Simulation summary

Compound & Space group & System & Theory & Remark & Result & measured \\
\hline
NbWMn2 & Fm-3m, cubic & - & HSE06 & - & density of states within about 0.2 eV of the Fermi level 0.356 states/eV per atom; mean Fermi velocity 5.341 10⁵ m/s & - \\
hexagonal ε-niobium(III) nitride & - & - & PBEsol+SOC & - & density of states within about 0.2 eV of the Fermi level 0.579 states/eV per atom & - \\
ScNbRuIn & P4mm, tetragonal & - & LDA (VWN) & - & density of states within about 0.2 eV of the Fermi level 0.823 states/eV per atom; mean Fermi velocity 2.266 10⁵ m/s & - \\
Ag3Pd3InSb & Imm2, orthorhombic & (010)-plane biaxial strain: -2.4% & PBEsol & - & density of states within about 0.2 eV of the Fermi level 0.391 states/eV per atom; energy relative to the unstrained cell 13.61 meV/atom; mean in-plane stress, positive in tension -5.550 GPa & - \\
Sr2Zn4Ga3Sn & P-4m2, tetragonal & (110)-plane biaxial strain: +1.2% & PBEsol & - & density of states within about 0.2 eV of the Fermi level 0.347 states/eV per atom; energy relative to the unstrained cell 1.897 meV/atom; mean in-plane stress, positive in tension 1.216 GPa & - \\
Mg2Co2Si & P4/mbm & on the lattice of Mg2Co2Ge & PBEsol & - & density of states within about 0.2 eV of the Fermi level 0.762 states/eV per atom; shear modulus (Hill average) 55.87 GPa; Young's modulus (Hill average) 141.1 GPa; elastic constant C11 176.2 GPa; elastic constant C12 103.8 GPa; elastic constant C13 45.26 GPa & - \\
TaRhAl5 & P4/mmm, tetragonal & in the unit cell of ZrRhAl5 & rSCAN & - & density of states within about 0.2 eV of the Fermi level 0.443 states/eV per atom & - \\
Cd4Sb2Te & I4/mmm, tetragonal & - & WC & - & density of states within about 0.2 eV of the Fermi level 0.647 states/eV per atom & - \\
Hf4Al3 & P6/mmm, hexagonal & - & PBEsol & - & density of states within about 0.2 eV of the Fermi level 0.427 states/eV per atom & - \\
HfTiZr4Si4 & P4/m, tetragonal & +2% equibiaxial strain in (001), other strain components zero & HSE06 & - & density of states within about 0.2 eV of the Fermi level 0.611 states/eV per atom; energy relative to the unstrained cell 15.60 meV/atom; mean in-plane stress, positive in tension 6.684 GPa & - \\
WRu3 & Imm2, orthorhombic & -4.5% strain along [001], no Poisson relaxation & PBEsol & - & density of states within about 0.2 eV of the Fermi level 0.752 states/eV per atom; mean Fermi velocity 5.124 10⁵ m/s; energy relative to the unstrained cell 57.49 meV/atom; uniaxial stress, positive in tension -30.81 GPa & - \\
Pd5AuIn4 & P4/mmm & - & r2SCAN & - & density of states within about 0.2 eV of the Fermi level 0.330 states/eV per atom & - \\
Pb2CrWO6 & Fm-3m, cubic & - & r2SCAN & - & density of states within about 0.2 eV of the Fermi level 0.223 states/eV per atom; spin polarisation near the Fermi level -99.93 %; largest spin moment on one atom 2.579 μB & - \\
PdGaSn & P4mm, tetragonal & 4 GPa & vdW-DF-cx & - & density of states within about 0.2 eV of the Fermi level 0.442 states/eV per atom & - \\
Zr2TiS2Se4 & P3m1 & +1% biaxial strain in the (0001) plane & vdW-DF3-opt1 & - & density of states within about 0.2 eV of the Fermi level 0.143 states/eV per atom & - \\
FeCo4Ga3 & P4/mmm, tetragonal & - & r2SCAN & - & density of states within about 0.2 eV of the Fermi level 0.295 states/eV per atom; spin polarisation near the Fermi level 42.76 %; largest spin moment on one atom 3.015 μB & - \\
Tl3GaAlSb5 & Imm2, orthorhombic & (010)-plane biaxial strain: -0.8% & BLYP & - & density of states within about 0.2 eV of the Fermi level 0.060 states/eV per atom & - \\
WC-type molybdenum monocarbide & - & +1% uniaxial strain parallel to [1-100] & PBEsol & - & density of states within about 0.2 eV of the Fermi level 0.213 states/eV per atom; mean Fermi velocity 5.673 10⁵ m/s; energy relative to the unstrained cell 1.890 meV/atom; uniaxial stress, positive in tension 5.831 GPa & - \\
Ta2ReS4Se2 & P3m1 & - & HSE06+D3(BJ) & - & density of states within about 0.2 eV of the Fermi level 0.400 states/eV per atom; spin polarisation near the Fermi level 0.09 %; largest spin moment on one atom 0.831 μB & - \\
Co2B (dicobalt boride) & I4/mcm, tetragonal & +1% uniaxial strain parallel to [110] & PBEsol & - & density of states within about 0.2 eV of the Fermi level 1.066 states/eV per atom; spin polarisation near the Fermi level -49.35 %; largest spin moment on one atom 0.965 μB; energy relative to the unstrained cell 0.794 meV/atom; uniaxial stress, positive in tension 2.929 GPa & unstrained Co2B (I4/mcm): ordered moment 0.764 μB (for Co, saturation magnetization) \\
VNi5 & C2/m, monoclinic & - & vdW-DF-cx & - & density of states within about 0.2 eV of the Fermi level 1.039 states/eV per atom & - \\
NbMoRuIr5 & Pmm2, orthorhombic & - & HSE06 & - & density of states within about 0.2 eV of the Fermi level 0.293 states/eV per atom & - \\
Co2MnAl4 & I4mm, tetragonal & - & OFR2 & not the ground state; doubtful & density of states within about 0.2 eV of the Fermi level 0.649 states/eV per atom & - \\
MgSc2ZrO & P4/mmm & - & TPSS & - & density of states within about 0.2 eV of the Fermi level 0.620 states/eV per atom & - \\
Mn3Fe2Ni2 & R3m & - & HSE06 & - & density of states within about 0.2 eV of the Fermi level 0.962 states/eV per atom & - \\
CaCuAsF & P4/nmm, tetragonal & - & r²SCAN+D3(BJ) & - & density of states within about 0.2 eV of the Fermi level 0.371 states/eV per atom & - \\
PtTe2 (platinum ditelluride) & P-3m1, trigonal & (0001)-plane biaxial strain: -1% & HSE12s & - & density of states within about 0.2 eV of the Fermi level 0.306 states/eV per atom; mean Fermi velocity 5.040 10⁵ m/s & - \\
HfNi4Li & F-43m, cubic & - & TM & - & density of states within about 0.2 eV of the Fermi level 0.831 states/eV per atom & - \\
Sc3PtAu2 & P4/mmm, tetragonal & - & r2SCAN & - & density of states within about 0.2 eV of the Fermi level 0.599 states/eV per atom & - \\
TaW3Ni2 & Cmmm & - & PBEsol & - & density of states within about 0.2 eV of the Fermi level 0.665 states/eV per atom; shear modulus (Hill average) 100.7 GPa; Young's modulus (Hill average) 269.0 GPa; Poisson's ratio (Hill average) 0.336; longitudinal speed of sound in a polycrystal 4.960 km/s; transverse speed of sound in a polycrystal 2.467 km/s & - \\
cubic triuranium silicide & - & - & r2SCAN & - & density of states within about 0.2 eV of the Fermi level 1.722 states/eV per atom; mean Fermi velocity 2.266 10⁵ m/s; energy relative to the Fmmm structure 28.83 meV/atom & - \\
bcc cobalt metal & - & - & HSE06 & - & density of states within about 0.2 eV of the Fermi level 0.562 states/eV per atom; spin polarisation near the Fermi level -61.16 %; largest spin moment on one atom 2.154 μB & Co (Im-3m): ordered moment 1.7 μB (film, for Co) \\